Calculated properties

crystal, space group, case, theory, remark, result, lab value
ZrSnS₄, P2/m, -, GGA-PBE, doubtful: it includes the strain energy of another functional's geometry, formation energy -0.88 eV/atom, -
WO₂ (tungsten dioxide), P6₃/mmc, -, PBE+D3(BJ), -, V/N 11.6 A^3/atom, WO2 (P21/c): volume 11.09 Å³/atom (diffraction)
MgSiPAs, R3m, -3% biaxial strain in the (0001) plane, GGA-PBEsol, -, density of states N(E) averaged over approximately EF ± 0.2 eV 0.403 states/eV per atom; Fermi velocity averaged over the Fermi surface 4.101 10⁵ m/s; strain energy 13.34 meV/atom; mean in-plane normal stress in the tension-positive convention -3.234 GPa, -
Ta₂WCrP₄, P3m1, -, GGA-PBE, -, theoretical VBM–CBM gap 0.00 eV, -